| Crystal | Space group | Case | Method | Remark | Cell volume per atom [Å³ per atom] | expt. |
|---|---|---|---|---|---|---|
| fcc titanium | - | - | EAM (force field) | - | 17.9 | Ti (P63/mmc): volume = 17.66 Å³/atom (diffraction) |
| Y2C electride | R-3m | -0.75% biaxial strain in the (10-10) plane | GGA-PBEsol | - | 22.0 | unstrained Y2C (R-3m): volume = 22.71 Å³/atom (diffraction) |
| Co₅W | Cmmm, No. 65 | - | HISS | doubtful: the cell isn't fully relaxed | 12.9 | - |
| PbCdSSe | R-3m | - | PET-MAD-S 1.6 (machine-learned potential) | - | 24.6 | - |
| Al₄Cu₃CoTa₄ | Amm2, No. 38 | - | r²SCAN | - | 14.2 | - |
| MnCd₄Se₄Te | I4̄, No. 82 | - | PET-OMat-S (machine-learned potential) | - | 30.1 | - |
| tricopper nitride | Pm3̄m, No. 221 | -0.8% (110) biaxial strain | GGA-PBEsol | - | 13.2 | unstrained Cu3N (Pm-3m): volume = 13.87 Å³/atom (diffraction) |
| GaAl₃Ge₄Se₄ | C2/m, No. 12 | - | HSE06+D3 | - | 25.0 | - |
| BiSn₂Pd₄Sb | F222, No. 22 | - | GGA-PBEsol | - | 20.5 | - |
| Ga₂Sr₃Se₆ | I4/mmm, No. 139 | - | r²SCAN | - | 27.7 | - |
| Ga₂TeSe | Ima2, No. 46 | +3% (001) biaxial strain | LDA | - | 24.4 | - |
| Al₅AuMoTa | Pmm2, No. 25 | - | PET-MAD-S 1.6 (machine-learned potential) | - | 15.5 | - |
| Hg₃CdTe₄ | I4̄2m, No. 121 | -2% (100) biaxial strain | r2SCAN+rVV10 | - | 34.3 | - |
| RhSrNaF₆ | P312, No. 149 | +2.4% (0001) biaxial strain | HSE | - | 15.5 | - |
| Ti₂WTa₃C₆ | P3̄m1, No. 164 | -0.5% [112̄0] uniaxial strain | vdW-DF3-opt1 | - | 10.6 | - |
| AgSbH₆ | P4/mmm, No. 123 | P4/mmm chemical order, 33% hetero-pairs | SOGGA | - | 13.0 | - |
| In₄Ti₅Ge | P4/mmm, No. 123 | - | GGA-PBEsol | - | 17.8 | - |
| CuTiO3 | Pnma | - | PET-OMat-S (machine-learned potential) | - | 10.2 | - |
| Sn₂TaS₆ | R3̄, No. 148 | - | rVV10 | - | 23.3 | - |
| In₂Cu₃Sb | Amm2, No. 38 | - | r²SCAN | - | 18.8 | - |
| Mg3S2Te | P-3m1 | -2% uniaxial strain along [11-20] | r²SCAN | - | 20.1 | - |
| delta-Al₃Pd₂ | - | - | r²SCAN | - | 15.9 | - |
| BAlAs₂ | P3m1, No. 156 | - | HSE | - | 18.0 | - |
| Hf₃Ge₂ | P4/mbm, No. 127 | -3.6% (001) biaxial strain | HSE | - | 18.0 | - |
| SiGe₃ | R3m, No. 160 | - | GGA-PBEsol | - | 22.0 | - |
| Ga₂Y₂Sc₃N₇ | R3m, No. 160 | - | GGA-PBEsol | - | 11.5 | - |
| Fe₂Ti₂Zr₂As₃ | P1, No. 1 | - | r²SCAN | - | 15.4 | - |
| Sn2Ge2Si3 | R3m | - | BEEF-vdW | - | 25.9 | - |
| ZnMg₂P₂ | Ibam, No. 72 | - | PET-OMat-S (machine-learned potential) | - | 18.4 | - |
| BiSnAu | I4mm, No. 107 | - | r2SCAN+rVV10 | - | 24.9 | - |
| rock salt lead monoselenide | - | pressurized to 2 GPa | WC | - | 27.5 | PbSe (Fm-3m) at ambient pressure: volume = 28.45 Å³/atom (120 K, diffraction) |
| Sn₈PtPd₅ | P2/m, No. 10 | - | r²SCAN | - | 21.2 | - |